Simulation summary

Task: estimate the MACE-MPA-0 (machine-learned potential) result for Ge5Si9 [R3m, #160] (remark: without LO-TO splitting).
Answer: highest Γ-point phonon frequency 409 cm⁻¹

Task: estimate the SevenNet-l3i5 (machine-learned potential) result for rutile stannic oxide [P4_2/mnm, #136] (-1.2% biaxial strain in the (110) plane) (remark: without LO-TO splitting).
Answer: highest Γ-point phonon frequency 748 cm⁻¹
In the lab, unstrained SnO2 (P42/mnm) shows a highest zone-centre phonon of 781 cm⁻¹ (Raman).

Task: estimate the DFT-PBEsol result for TiTaZr2Si4 [Pm, #6] (+1% uniaxial strain along [100]).
Answer: cell length a 5.190 Å, lattice parameter b 3.713 Å, c 6.674 Å, ρ 6.761 g/cc, mean distance to the closest neighbouring atom 2.532 Å and shortest Zr nearest-neighbour distance 2.684 Å

Q: What does SevenNet-0+D3(BJ) (machine-learned potential) give for BaSbCl [Cc, #9] (+0.5% uniaxial strain along [010]) (remark: doubtful: it relaxed to a cell whose proportions differ from the given one's by over 8%)?
A: The V/N is 36.8 Å³ per atom.

Task: estimate the DFT-PBE result for TaWCO [P3m1].
Answer: ρ 12.66 g/cc, mean distance to the closest neighbouring atom 2.049 Å, cell length a 3.031 Å, c 6.476 Å and average distance from the O site to its 4 nearest neighbors 2.160 Å

Task: estimate the GFN1-xTB (tight binding) result for ordered Ge0.3Si0.7 [I-4m2, #119] (remark: without LO-TO splitting).
Answer: highest Γ-point phonon frequency 438 cm⁻¹
Experiment gives Ge0.3Si0.7 (alloy, Fd-3m) a highest zone-centre phonon of 499 cm⁻¹ (film, Raman).

Task: estimate the DFT-PBEsol result for MnZnTe2 [Pmmm, #47].
Answer: V/N 22.4 Å³ per atom

Task: estimate the DFT-PBE result for ordered In0.8Al0.2As [I-4, #82].
Answer: E_form -0.29 eV/atom

Task: estimate the DFT-PBE result for SnInAg6 [P4/mmm, #123] (remark: without LO-TO splitting).
Answer: highest Γ-point phonon frequency 138 cm⁻¹

Task: estimate the DFT-r2SCAN result for cesium manganese iodide [P6_3/mmc, #194].
Answer: directionally averaged hole effective mass (harmonic mean) 1.687 mₑ and highest spin moment of any atom 4.460 Bohr magnetons
When CsMnI3 (P63/mmc) is measured, the ordered moment is 3.7 μB (powder, for Mn, neutron diffraction).

Task: estimate the DFT-r2SCAN result for a two-dimensional structure of ScAsSe2Te (remark: doubtful).
Answer: E_vac − E_CBM 5.29 eV

Task: estimate the DFT (LDA) result for ordered WS1.25Se0.75 [Cm, #8] (Cm order with 40% unlike pairs) (remark: doubtful: it includes the strain energy of another functional's geometry).
Answer: E_rel (reference: Cm ordering, 50% unlike pairs) 2.579 meV per atom

Q: What does DFT-r2SCAN give for MgZn2Te3 [P3m1] (+1.6% biaxial strain in the (11-20) plane, other dimensions held)?
A: The mean distance to the closest neighbouring atom is 2.699 Å, the shortest Mg nearest-neighbour distance is 2.767 Å and the longest Mg bond length in the first coordination shell is 2.844 Å.

Q: What does DFT-PBE give for NdFe6SnGe5 [Cmcm]?
A: The cell length a is 8.385 Å, the lattice parameter b is 17.99 Å and the c is 5.193 Å.

Task: estimate the DFT-PBE result for Ge2Al2Te5 [P-3m1, #164] (on the lattice of Ge2Ga2Te5) (remark: doubtful).
Answer: electronic density of states near the Fermi level (within about 0.2 eV) 0.146 states/eV per atom

Q: What does DFT (LDA) give for CrMgPCl [R3m, #160]?
A: The magnetic moment per atom is 1.00 μ_B/atom.